DFT results

Compound & Symmetry & Case & Theory & Remark & Result & experiment \\
\hline
Pt$_6$TiMg & No. 123 & - & r2SCAN-L & - & density of states within about 0.2 eV of the Fermi energy 0.677 states/eV per atom & - \\
GaNi$_2$Co & No. 123 & -1% axial strain in the [001] direction & rVV10 & - & volume per atom 11.7 A^3/atom & - \\
Al$_2$TiNi & No. 156 & - & DFT-r2SCAN & - & basal-plane ρλ 23.57 10⁻¹⁶ Ω m²; ρλ figure of merit for c-axis transport 16.37 10⁻¹⁶ Ω m² & - \\
gold monobromide (AuBr) & No. 67 & - & DFT (LDA) & - & softest optical mode frequency at q = 0 (negative if unstable) 40.00 cm^-1 & - \\
GaIn$_2$K$_3$O$_6$ & No. 12 & - & DFT-r2SCAN & - & enthalpy of formation -1.83 eV atom⁻¹ & - \\
ScGaLi$_2$O$_4$ & No. 10 & - & DD-PBE0 & - & computed smallest valence-to-conduction band gap at the same k-point 6.648 eV & - \\
Ba2HFI2 & P-4m2 & - & vdW-DF2 & - & elastic stiffness c13 21.30 GPa; elastic stiffness c33 24.97 GPa; elastic stiffness c44 17.45 GPa; Voigt-Reuss-Hill Poisson ratio ν$_{VRH}$ 0.276; longitudinal wave velocity of the polycrystalline aggregate 3.031 km/s; transverse elastic wave velocity in the polycrystal 1.686 km/s & - \\
AuNb$_2$C & No. 194 & - & DFT-PBEsol & - & enthalpy of formation -0.48 eV atom⁻¹ & - \\
Re$_{2}$STe$_{3}$ & P-3m1 & - & r2SCAN+rVV10 & - & density of states within about 0.4 eV of the Fermi energy 0.793 states/eV per atom & - \\
LaPdMnGe2 & I-4m2 & -1% biaxial strain in the (110) plane & PBEsol+DMFT & - & maximum dynamically screened moment of a d shell in the paramagnetic state 3.476 μB; largest unscreened (instantaneous) d-shell local moment 3.637 μB & - \\
ZnY$_2$Sb & No. 38 & - & DFT-PBEsol & - & density of states within about 0.2 eV of the Fermi energy 0.749 states/eV per atom; average electron speed at the Fermi level 3.087 10⁵ m/s; G$_{Hill}$ 44.05 GPa; Hill Young's modulus E$_H$ 110.1 GPa; polarization-averaged intraband plasma energy 2.966 eV; (ρλ)_avg over directions 19.64 10⁻¹⁶ Ω m² & - \\
NiAs-type scandium monotelluride & - & biaxially strained by +1% in the (11$\bar{2}$0) plane & MACE-MPA-0 (machine-learned potential) & - & strain energy per atom 1.744 meV/atom; average in-plane normal stress (+ tensile, − compressive) 1.069 GPa & - \\
ScCu4Sn & F-43m & - & DFT (LDA) & - & density of states within about 0.4 eV of the Fermi energy 0.583 states/eV per atom & - \\
KLiZnO2 & P3m1 & - & TM & - & electron effective mass 0.31 m_0 & - \\
PbSnAu$_2$Ag$_2$O$_4$ & No. 5 & - & TM & - & volume per atom 16.6 A^3/atom & - \\
InFrO$_2$ & No. 122 & +2% axial strain in the [100] direction & DFT-PBEsol & - & volume per atom 21.3 A^3/atom & - \\
CuPd$_2$ & No. 194 & - & DFT-PBEsol & - & ρλ figure of merit for c-axis transport 8.771 10⁻¹⁶ Ω m² & - \\
ordered Cd$_{0.2}$Zn$_{0.8}$Se & No. 160 & - & DFT-r2SCAN & - & mass density 5.345 g/cc; ⟨d$_{NN}$⟩ 2.469 angstrom; a 4.059 angstrom; length of lattice vector c 50.22 angstrom; average nearest-neighbor distance at the 4-coordinate Se site 2.496 angstrom & - \\
half-Heusler NbIrGe & F-43m & +3% uniaxial strain along [111] & DFT-r2SCAN & - & volume per atom 18.1 A^3/atom & unstrained NbIrGe (Pnma): volume = 15.52 Å³/atom (diffraction) \\
FeNdSi$_3$ & No. 107 & - & PBEsol+SOC & - & density of states within about 0.2 eV of the Fermi energy 1.422 states/eV per atom; maximum spin magnetic moment on a single atom 2.848 μB; largest absolute orbital contribution to an atom's magnetic moment 1.970 μB & - \\
Ga$_3$In$_2$Sc$_2$N$_7$ & No. 160 & at the lattice parameters of Sc$_2$In$_2$Al$_3$N$_7$ & DFT (LDA) & - & computed bandgap 0.62 eV & - \\
Ag$_3$Hg$_4$ & No. 139 & - & PET-OMat-S (machine-learned potential) & without LO-TO splitting & highest optical phonon frequency at Γ 125 cm^-1 & - \\
Al$_2$Ga$_3$Lu & No. 164 & - & DFT-PBEsol & - & volume per atom 17.6 A^3/atom & - \\
LiAgAl2Se4 & I-4 & - & MGGAC & - & reciprocal of the direction-averaged inverse hole effective mass 1.618 m_0 & - \\